Simulation summary

With LDA, we obtain for MnFe3Ge8 [C222] an a of 4.850 Å, a lattice parameter b of 8.137 Å, a lattice constant c of 8.147 Å, a mass density of 8.299 g/cm3 and a mean nearest-neighbour (NN) spacing of 2.465 Å.
With LDA, we obtain for Ni$_{2}$SiAl [P4/mmm] (remark: without LO-TO splitting) a highest phonon wavenumber at q = 0 (without LO–TO splitting) of 374 cm⁻¹.
With HSE06@PBE, we obtain for KSrHfBiO6 [P42/mmc] a calculated band gap of 2.19 eV.
Calculations on chromium monoantimonide [Cmcm] with PBE yield a density of states within about 0.4 eV of the Fermi energy of 0.583 states/eV per atom, a DOS spin polarization near E$_{F}$ of 27.30 % and a maximum spin magnetic moment on a single atom of 2.610 Bohr magnetons. Measurements on CrSb (B8_1 (NiAs type), P63/mmc) find an ordered moment of 2.7 μB (for Cr, given as 2S, below Neel point, neutron diffraction).
Calculations on MgCd$_{2}$ZnO$_{4}$ [R3m] with LDA yield an average volume per atom of 13.6 Å³ per atom.
Calculations on zinc telluride [P6$_{4}$22] ((0001) biaxial strain, ε$_{∥}$ = +2.25%, ε$_{⊥}$ = 0) with LDA (remark: without LO-TO splitting) yield a highest phonon wavenumber at q = 0 (without LO–TO splitting) of 190 cm⁻¹. Experiment gives unstrained ZnTe (zinc blende, F-43m) a highest zone-centre phonon of 177 cm⁻¹ (single crystal, 300 K, off-resonance Raman).
Calculations on a sheet of Sn2SeTe (+3% biaxial strain in its plane) with r²SCAN yield an ionization potential (IP) of 4.66 eV.
With PBEsol, we obtain for SnSi$_{3}$O$_{8}$ [P2/m] (remark: without LO-TO splitting) a highest phonon wavenumber at q = 0 (without LO–TO splitting) of 917 cm⁻¹.
With mBJ, we obtain for calcite-type gallium orthoborate ((10-10) biaxial strain, ε$_{∥}$ = +3%, ε$_{⊥}$ = 0) (remark: doubtful) a hole conductivity effective mass (directional harmonic mean) of 2.041 m_e.
Calculations on Li2Fe3TeO8 [P63mc] with SevenNet-0 (machine-learned potential) yield an average volume per atom of 11.1 Å³ per atom.
Calculations on WMo$_{2}$Al [Ama2] (+1.2% strain applied along the [001] axis) with EAM (force field) yield an E(ε) − E(0) of 1.974 meV/atom and a uniaxial stress (tension positive) of 3.191 GPa.
With PBEsol, we obtain for stannite-type Cu$_{2}$CdSiTe$_{4}$ (+1.6% strain applied along the [110] axis) an a of 6.149 Å, a lattice constant c of 11.67 Å, a mass density of 5.856 g/cm3, a mean nearest-neighbour (NN) spacing of 2.587 Å, a shortest bond length from Si to its first coordination sphere of 2.556 Å and a distance from silicon to the furthest atom in its first coordination sphere of 2.561 Å. Measurements on unstrained Cu2CdSiTe4 (tetragonal, I-42m) find a = 6.101 Å and a density of 5.8811 g/cm³ (calculated from X-ray cell).
Calculations on MgAg$_{2}$ [Fd-3m] with EAM (force field) yield an average volume per atom of 19.5 Å³ per atom.
With PW91, we obtain for NiAs-type MoN [P63/mmc] (+1.5% uniaxial strain along [1-100]) a density of states within about 0.2 eV of the Fermi energy of 0.466 states/eV per atom and an average Fermi velocity of 6.923 10⁵ m/s.
Calculations on WPtSe$_{2}$Te$_{2}$ [P3m1] with optB88-vdW yield a density of states within about 0.2 eV of the Fermi energy of 0.477 states/eV per atom.
Calculations on PtSnMoS$_{6}$ [P3m1] with rev-vdW-DF2 yield a density of states within about 0.2 eV of the Fermi energy of 0.170 states/eV per atom.
With PBEsol, we obtain for WMoO$_{6}$ [Amm2] (external pressure of 4.5 GPa) (remark: doubtful) a hole conductivity effective mass (directional harmonic mean) of 1.572 m_e.
Calculations on CoAgCuAl [I-4m2] (-1% biaxial strain parallel to (001)) with PBEsol yield an a of 3.623 Å, a lattice constant c of 7.886 Å, a mass density of 8.258 g/cm3, a mean nearest-neighbour (NN) spacing of 2.562 Å, a shortest bond length from Ag to its first coordination sphere of 2.562 Å and a distance from silver to the furthest atom in its first coordination sphere of 2.677 Å.
With r²SCAN, we obtain for Cu$_{2}$ScAlO$_{4}$ [C2/m] (-0.5% strain applied along the [010] axis) (remark: doubtful) a hole conductivity effective mass (directional harmonic mean) of 5.291 m_e.
With PET-OMAD-S (machine-learned potential), we obtain for YScAlN$_{3}$ [C2/m] (remark: without LO-TO splitting) a highest phonon wavenumber at q = 0 (without LO–TO splitting) of 751 cm⁻¹.
With PET-OMAD-S (machine-learned potential), we obtain for InGaO$_{3}$ [R32] (+3% biaxial strain parallel to (10-10)) an E(ε) − E(0) of 16.62 meV/atom and an average in-plane stress (σ$_{xx}$ + σ$_{yy}$)/2 (tensile > 0) of 7.672 GPa.
Calculations on rutile titanium(IV) oxide [P4$_{2}$/mnm] (-1% biaxial strain parallel to (001)) with r²SCAN+D3(BJ) yield a static k value of 226.4. Measurements on unstrained TiO2 (rutile, P42/mnm) find a static permittivity of 100 (ceramic).
Calculations on Zn$_{2}$Sc$_{2}$O$_{5}$ [P6$_{3}$/mmc] ((11-20) biaxial strain, ε$_{∥}$ = -2.25%, ε$_{⊥}$ = 0) with rigid-ion Morse (force field) yield an E(ε) − E(0) of 14.17 meV/atom and an average in-plane stress (σ$_{xx}$ + σ$_{yy}$)/2 (tensile > 0) of -8.595 GPa.
Calculations on aluminium nitride (+0.5% biaxial strain parallel to (10-10)) with MS2 yield a hole conductivity effective mass (directional harmonic mean) of 0.645 m_e.
Calculations on CaLi$_{5}$ [P6/mmm] with PBE yield a mass density of 0.850 g/cm3, a mean nearest-neighbour (NN) spacing of 3.007 Å, an a of 5.994 Å, a lattice constant c of 4.695 Å and a first-shell ⟨d⟩ at the Li site of 2.943 Å.
Calculations on Zn$_{2}$SSe [R3m] with PBE yield an a of 3.949 Å, a lattice constant c of 19.37 Å, a mass density of 4.604 g/cm3 and a mean nearest-neighbour (NN) spacing of 2.388 Å.
With PBEsol, we obtain for FeNi [R-3m] a magnetic moment of 1.57 μB/atom. In experiments on Fe0.5Ni0.5 (alloy, Fm-3m), the saturation moment per atom is 1.69 μB (experimental value quoted from Swartzendruber et al.).
Calculations on MnP-type chromium(III) phosphide [Pnma] with PBE yield a formation enthalpy of -0.56 eV per atom. Measurements on it find a formation enthalpy of -124.2 kJ/mol (298.15 K, chemical vapour transport equilibria).
Calculations on Ga$_{3}$AlO$_{6}$ [R3] with r²SCAN+D4 yield a CBM effective mass of 0.30 m_e.
Calculations on Si$_{3}$Ge$_{5}$ [Pmm2] (-0.75% biaxial strain parallel to (100)) with PET-OMat-S (machine-learned potential) yield an E(ε) − E(0) of 1.394 meV/atom and an average in-plane stress (σ$_{xx}$ + σ$_{yy}$)/2 (tensile > 0) of -1.286 GPa.
Calculations on lead(II) zirconate [P4mm] (+1% biaxial strain parallel to (001)) with PW91 yield a CBM effective mass of 0.34 m_e.
Calculations on Nb [Im-3m] (-0.75% biaxial strain in the (001) plane) with EAM (force field) yield an E(ε) − E(0) of 1.498 meV/atom and an average in-plane stress (σ$_{xx}$ + σ$_{yy}$)/2 (tensile > 0) of -1.801 GPa.